First-principles data

Task: estimate the evGW0 result for the barium titanium oxide BaTi$_6$O$_{13}$ (space group #2).
Answer: calculated band-gap energy 4.87 eV

Q: What does DFT-r2SCAN give for the hafnium niobium carbide HfNbC$_2$ (space group #166)?
A: The calculated band-gap energy is 0.00 eV.

Q: What does DFT-HSE06 give for Ca2TaN3 (space group C2/c)?
A: The calculated band-gap energy is 3.61 eV.

Q: What does DFT-HSE06 give for Sr$_2$MnTeO$_6$ (space group #14)?
A: The calculated band-gap energy is 2.32 eV.

Q: What does DFT-HSE06 give for Ba3SbP (space group P21/c)?
A: The calculated band-gap energy is 1.30 eV.

Task: estimate the DFT-HSE06 result for the thulium copper antimonide Tm$_3$Cu$_3$Sb$_4$ (space group #220) (remark: 4f levels left out).
Answer: calculated band-gap energy 0.68 eV

Task: estimate the r2SCAN+rVV10 result for spinel CuZr$_2$S$_4$.
Answer: calculated band-gap energy 0.00 eV

Task: estimate the DFT-HSE06 result for the silver cadmium aluminum selenide AgCd$_2$AlSe$_4$ (space group #121).
Answer: calculated band-gap energy 1.83 eV

Measurements on Li2SrSiS4 (I-42m) find a band gap of 3.94 eV (powder, 295 K, diffuse reflectance).
Task: estimate the DFT-HSE06 result for Li$_2$SrSiS$_4$ (space group #121).
Answer: calculated band-gap energy 3.77 eV

Task: estimate the DFT-r2SCAN result for the palladium hafnium zirconium oxide PdHf$_7$Zr$_8$O$_{32}$ (space group #1).
Answer: calculated band-gap energy 1.97 eV

When MgSb2O6 (P42/mnm) is measured, the optical gap is 4.05 eV (the middle of three measurements from 3.86 to 4.3 eV, at an unstated temperature).
Task: estimate the DFT-HSE06 result for MgSb2O6 (space group P42/mnm).
Answer: calculated band-gap energy 3.30 eV

Task: estimate the DFT-HSE06 result for ordered InAs$_{0.75}$P$_{0.25}$ (space group #215).
Answer: calculated band-gap energy 0.65 eV

Q: What does DFT-HSE06 give for In$_8$Tc(PF$_6$)$_7$F$_6$ (space group #1)?
A: The calculated band-gap energy is 2.00 eV.

Q: What does DFT-r2SCAN give for the Sc-Ni-Hg compound Sc$_4$Ni$_2$Hg$_5$ (space group #139)?
A: The calculated band-gap energy is 0.00 eV.

In experiments on Ni2Si (Pnma), the band gap is 0 eV (metallic, no gap).
Q: What does DFT-r2SCAN give for δ-Ni$_2$Si?
A: The calculated band-gap energy is 0.00 eV.

Task: estimate the DFT-r2SCAN result for Cu$_2$CdGeTeS$_3$ (space group #8).
Answer: calculated band-gap energy 0.50 eV

In experiments on BaGa2SiS6 (trigonal, R3), the band gap is 3.75 eV.
Q: What does DFT-HSE06 give for BaGa$_2$SiS$_6$ (space group #1)?
A: The calculated band-gap energy is 3.84 eV.

When HoVO4 (I41/amd) is measured, the band gap is 3.79 eV (optical absorption).
Q: What does r2SCAN+rVV10 give for the holmium vanadium oxide HoVO$_4$ (space group #141) (remark: 4f levels left out)?
A: The calculated band-gap energy is 3.32 eV.

Measurements on MoSeS (Janus 1H monolayer, P3m1) find an optical gap of 1.75 eV (monolayer, 77 K, photoluminescence).
Q: What does HSE06+D3 give for MoSeS (space group #186)?
A: The calculated band-gap energy is 1.18 eV.

Task: estimate the HSE06+D3 result for the silver scandium sulfide AgScS$_2$ (space group #160).
Answer: calculated band-gap energy 2.08 eV

Task: estimate the DFT-HSE06 result for Zn$_2$AlAsS$_2$ (space group #156).
Answer: calculated band-gap energy 2.24 eV

Task: estimate the DFT-HSE06 result for Ba2TbNbO6 (space group I4/m) (remark: 4f levels left out).
Answer: calculated band-gap energy 4.60 eV

Task: estimate the G0W0 with spin-orbit coupling result for SnTeS (space group P21/c).
Answer: calculated band-gap energy 1.85 eV

Q: What does G0W0 with spin-orbit coupling give for AgMg2GaS4 (space group Pmn21)?
A: The calculated band-gap energy is 3.93 eV.

Q: What does HSEsol give for MgCd3Se4 (space group P-43m)?
A: The calculated band-gap energy is 1.93 eV.

Q: What does DFT-HSE06 give for Sr2GeS4 (space group P21/m)?
A: The calculated band-gap energy is 3.44 eV.

As measured, Na2Ti6O13 (C2/m) has a band gap of 3.5 eV (powder).
Q: What does DFT-HSE06 give for the sodium titanium oxide Na$_2$Ti$_6$O$_{13}$ (space group #12)?
A: The calculated band-gap energy is 4.70 eV.

Q: What does r2SCAN0 give for the barium holmium aluminum oxide Ba$_7$HoAl$_{16}$O$_{32}$ (space group #1) (remark: 4f levels left out)?
A: The calculated band-gap energy is 2.00 eV.

Q: What does HSE06+D3 give for ordered ZnTe$_{0.25}$S$_{0.75}$ (space group #215)?
A: The calculated band-gap energy is 2.32 eV.

Q: What does r2SCAN+U give for the iron oxide Fe$_3$O$_4$ (space group #74)?
A: The calculated band-gap energy is 0.46 eV.

Task: estimate the DFT-r2SCAN result for langasite-type Ba$_3$Zn$_3$(TeO$_6$)(PO$_4$)$_2$.
Answer: calculated band-gap energy 3.74 eV

Q: What does DFT-r2SCAN give for the titanium nickel antimonide TiNi$_6$Sb (space group #123)?
A: The calculated band-gap energy is 0.00 eV.